Ca2In2S5 (No. 164) | r²SCAN+rVV10 | magnetic moment: 0.00 μB per atom
Cu15Mg8MnO32 (No. 12) | r²SCAN+U | bulk modulus: 88 GPa
Gd6WO12 (No. 148) | r²SCAN+rVV10 | volume: 13.9 Å³ per atom
Ni2Ge (P63/mmc) | r2SCAN meta-GGA | density: 9.14 g/cm³ | energy above competing phases: 33 meV/atom | cohesive energy: 4.62 eV/atom | states at Fermi level: 0.60 per eV per atom
Zr2AgIn (No. 123) | r2SCAN meta-GGA | density: 8.08 g/cm³ | energy above competing phases: 54 meV/atom | cohesive energy: 4.39 eV/atom | states at Fermi level: 0.78 per eV per atom
Dy2Ir2Zn (No. 71) | r2SCAN meta-GGA | density: 13.05 g/cm³ | energy above competing phases: -43 meV/atom | states at Fermi level: 0.45 per eV per atom
Fe2P-type Pt2Ge (P-62m), (11-21) surface | r2SCAN meta-GGA | adsorption energy of whole CH4 in r2SCAN: -0.06 eV
Mg3HgS4 (P-43m), interstitial C | the study of a defect (r²SCAN, against HSE06's band edges) | defect's formation energy in mid-gap, under the growth that favours it: 4.97 eV | interstitial's formation energy in mid-gap, from its element: 4.97 eV
BaTb2MgO5 (No. 71) | r2SCAN meta-GGA | density: 7.45 g/cm³ | energy above competing phases: 12 meV/atom
normal spinel MgIn2S4 | derived from HSE06, and from the study of self-trapping (r²SCAN+rVV10, with the carrier's self-interaction removed), with any spin-orbit correction | calculated band gap, with any spin-orbit shift, less the depth of the self-trapped hole's level: 2.28 eV
BaCu2SnS4 (No. 152) | r2SCAN meta-GGA | electronic permittivity by r2SCAN: 7.29; vs measured: BaCu2SnS4 (trigonal P31): electronic permittivity 4.8 (film, spectroscopic ellipsometry)
Ni5B2 (C2/c), (100) surface, no spin | RPBE | work function: 4.04 eV
MgFe6Ge6 (No. 191), (0001) surface | r2SCAN meta-GGA | surface energy: 1.30 J/m²
YHf2B6 (No. 191) | r2SCAN meta-GGA | elongation of the equilibrium shape: 1.07 | flatness of the equilibrium shape: 1 | mean surface energy of the equilibrium shape: 2.69 J/m² | formation energy of a 5 nm particle: -0.671 eV per atom | sphericity of the equilibrium shape: 0.94
AuPO4 (No. 15) | a search for surface states (r²SCAN) | calculated reach of empty surface states into the gap: 0.14 eV | calculated reach of filled surface states into the gap: 0.08 eV | calculated part of the gap that surface states fill: 0.22 eV
Ni3Cu7 (C2/m) | r²SCAN+rVV10 | formation energy: 0.04 eV per atom